Simulation summary

Task: estimate the DFT (PBEsol) result for Mg₃HgZn₂S₆ in Cm.
Answer: a 14.58 angstrom, b-axis length 3.947 angstrom, lattice parameter c 9.448 angstrom, ρ_calc 3.779 g/cc, mean nearest-neighbor separation 2.383 angstrom and interaxial angle β in the conventional cell 105.4 deg

Task: estimate the hybrid DFT (HSE06) result for BaSrZrS₄ in I4mm.
Answer: a 4.947 angstrom, lattice parameter c 15.41 angstrom, ρ_calc 3.913 g/cc and mean nearest-neighbor separation 2.640 angstrom

Task: estimate the hybrid DFT (HSE06) result for chalcopyrite silver indium diselenide.
Answer: a 6.166 angstrom, lattice parameter c 11.90 angstrom, ρ_calc 5.590 g/cc, mean nearest-neighbor separation 2.622 angstrom, distance from silver to the closest atom in its first coordination shell 2.674 angstrom and longest Ag–neighbour distance in the first coordination sphere 2.674 angstrom
In experiments on it, a = 6.102, c = 11.69 Å (chalcopyrite, 298 K) and the density is 5.8 g/cm³ (chalcopyrite).

Q: What does DFT (r2SCAN) give for Cd₂WNbN₄ in P-6m2?
A: The a is 3.040 angstrom, the lattice parameter c is 11.68 angstrom, the ρ_calc is 9.902 g/cc, the mean nearest-neighbor separation is 2.212 angstrom, the distance from niobium to the closest atom in its first coordination shell is 2.160 angstrom and the longest Nb–neighbour distance in the first coordination sphere is 2.160 angstrom.

Task: estimate the DFT (r2SCAN) result for BaMgCu₂P₂ in P-3m1.
Answer: a 4.067 angstrom, lattice parameter c 7.827 angstrom, ρ_calc 5.194 g/cc, mean nearest-neighbor separation 2.573 angstrom, distance from copper to the closest atom in its first coordination shell 2.364 angstrom and longest Cu–neighbour distance in the first coordination sphere 2.364 angstrom

Task: estimate the r2SCAN+D3(BJ) result for CuAs2O4 in P42/mbc.
Answer: a 8.544 angstrom, lattice parameter c 5.533 angstrom, ρ_calc 4.562 g/cc, mean nearest-neighbor separation 1.811 angstrom, distance from arsenic to the closest atom in its first coordination shell 1.771 angstrom and longest As–neighbour distance in the first coordination sphere 1.828 angstrom
In the lab, it shows a = 8.55 Å (trippkeite) and a density of 4.49 g/cm³ (trippkeite, single crystal).

Q: What does hybrid DFT (HSE06) give for Y₃Si₅N₉O in Pbcm?
A: The a is 4.966 angstrom, the b-axis length is 16.13 angstrom, the lattice parameter c is 10.65 angstrom, the ρ_calc is 4.278 g/cc and the mean nearest-neighbor separation is 1.810 angstrom.
In the lab, it shows a = 4.97, b = 16.119, c = 10.628 Å (150 K, diffraction, on the paper's own axes).

Task: estimate the r2SCAN+rVV10 result for PbGe₂Cl₆ in C2/m (uniaxial strain ε = -3% along [100]).
Answer: a 12.58 angstrom, b-axis length 7.789 angstrom, lattice parameter c 6.010 angstrom, ρ_calc 3.351 g/cc, mean nearest-neighbor separation 2.397 angstrom and distance from germanium to the closest atom in its first coordination shell 2.333 angstrom

Q: What does DFT (r2SCAN) give for NaBa2Fe2N3 in C2/c?
A: The a is 6.786 angstrom, the b-axis length is 11.85 angstrom, the lattice parameter c is 7.222 angstrom, the ρ_calc is 5.165 g/cc, the mean nearest-neighbor separation is 2.145 angstrom and the interaxial angle β in the conventional cell is 90.05 deg.

Task: estimate the HSE06+D3 result for AsCl3 in R-3.
Answer: a 6.931 angstrom, lattice parameter c 19.86 angstrom, ρ_calc 2.186 g/cc, mean nearest-neighbor separation 2.186 angstrom, distance from chlorine to the closest atom in its first coordination shell 2.186 angstrom and longest Cl–neighbour distance in the first coordination sphere 2.186 angstrom

Q: What does DFT (PBEsol) give for YCr2Si2 in I4/mmm (-2% biaxial strain in the (001) plane)?
A: The a is 3.782 angstrom, the lattice parameter c is 10.70 angstrom, the ρ_calc is 5.406 g/cc, the mean nearest-neighbor separation is 2.498 angstrom, the distance from chromium to the closest atom in its first coordination shell is 2.387 angstrom and the longest Cr–neighbour distance in the first coordination sphere is 2.387 angstrom.

Task: estimate the r2SCAN+rVV10 result for PdGeS₂Se in C2/m (+1.5% (010) biaxial strain).
Answer: a 14.54 angstrom, b-axis length 3.492 angstrom, lattice parameter c 9.503 angstrom, ρ_calc 4.651 g/cc, mean nearest-neighbor separation 2.287 angstrom and distance from selenium to the closest atom in its first coordination shell 2.384 angstrom

Q: What does DFT (r2SCAN) give for Sc₄SbTe₃S in Cm?
A: The a is 13.50 angstrom, the b-axis length is 4.004 angstrom, the lattice parameter c is 9.940 angstrom, the ρ_calc is 5.058 g/cc, the mean nearest-neighbor separation is 2.786 angstrom and the interaxial angle β in the conventional cell is 118.9 deg.

Task: estimate the HSE06+D3 result for C₄H₅NO₃ in P2₁2₁2₁ (at a pressure of 2 GPa).
Answer: a 5.224 angstrom, b-axis length 6.891 angstrom, lattice parameter c 11.96 angstrom, ρ_calc 1.776 g/cc, mean nearest-neighbor separation 1.135 angstrom and distance from hydrogen to the closest atom in its first coordination shell 1.006 angstrom
When C4H5NO3 (P212121) is measured, a = 7.276, b = 7.67, c = 8.947 Å (295 K, diffraction, on the paper's own axes).

Task: estimate the DFT (r2SCAN) result for AgZn₅ in P-62m.
Answer: a 4.824 angstrom, lattice parameter c 4.319 angstrom, ρ_calc 8.294 g/cc, mean nearest-neighbor separation 2.684 angstrom and minimum Ag–neighbor distance d_min 2.731 angstrom

Task: estimate the DFT (PBEsol) result for ScFe4Ga in F-43m (spins parallel).
Answer: a 6.712 angstrom, ρ_calc 7.425 g/cc and mean nearest-neighbor separation 2.498 angstrom